Computed values

When K₃CuAu₂Bi₂ [C2/m] is calculated with HSE06 hybrid DFT, the computed band gap is 1.29 eV.
As measured, GeS (Pnma) has a band gap of 1.59 eV (single crystal, room-temperature absorption). We ran HSE06 hybrid DFT on GeS [Cmcm] and found that its computed band gap is 0.60 eV.
When Ra2LuAsO6 [Fm-3m] is calculated with r2SCAN meta-GGA, the computed band gap is 3.39 eV.
We ran HSE06 hybrid DFT on Na₂TaSbO₆ [P2₁/c] and found that its computed band gap is 3.77 eV.
In experiments on Li3Sb (Fm-3m), the band gap is 1.25 eV (β). We ran HSE06 hybrid DFT on beta-Li₃Sb and found that its computed band gap is 1.19 eV.
We ran DD-r2SCANH with spin-orbit coupling on La3GaO6 [Cmc21] and found that its computed band gap is 6.49 eV.
We ran HSE06 hybrid DFT on Li₄(OH)₂Se [C2/m] and found that its computed band gap is 3.72 eV.
We ran DD-r2SCANH with spin-orbit coupling on double perovskite Ba₂CaMoO₆ and found that its computed band gap is 4.27 eV.
We ran r2SCAN+rVV10 on Y₂TlC [P6₃/mmc] and found that its computed band gap is 0.00 eV.
We ran HSE06 hybrid DFT on Al₂TeO₆ [P3̄1m] and found that its computed band gap is 3.78 eV.
We ran r2SCAN meta-GGA on Nb₄Mo₁₁ [I4/m] and found that its computed band gap is 0.00 eV.
We ran r2SCAN meta-GGA on Ni₂H [Pn3̄m] and found that its computed band gap is 0.00 eV.
We ran r2SCAN meta-GGA on TiNiSi-type YPdAl and found that its computed band gap is 0.00 eV.
We ran HSE06 hybrid DFT on SrPb₄Be₁₆Ti₄O₂₉ [Cm] and found that its computed band gap is 3.25 eV.
We ran r2SCAN meta-GGA on Y₃GeC [Pm3̄m] and found that its computed band gap is 0.00 eV.
When Pb3TeI3Cl [P-3m1] is calculated with HSE06 hybrid DFT, the computed band gap is 1.82 eV.
We ran HSE06 hybrid DFT on Ag₂HgSnSe₄ [I4̄2m] and found that its computed band gap is 0.38 eV.
When Li₂MgAu [F4̄3m] is calculated with r2SCAN meta-GGA, the computed band gap is 0.00 eV.
We ran r2SCAN meta-GGA on La₂NiI₂ [P6̄m2] and found that its computed band gap is 0.00 eV.
We ran r2SCAN+rVV10 on Al(N₃)Cl₂ [C2/m] and found that its computed band gap is 4.34 eV.
We ran r2SCAN+D4 on AlO(OH) [Pmn2₁] and found that its computed band gap is 6.96 eV.
When SiAsCl2 [C2/m] is calculated with r2SCAN+D4, the computed band gap is 2.49 eV.
When LiCaBi [Pnma] is calculated with HSE06 hybrid DFT, the computed band gap is 1.04 eV.
We ran r2SCAN meta-GGA on CsRh2S2 [I4/mmm] and found that its computed band gap is 0.00 eV.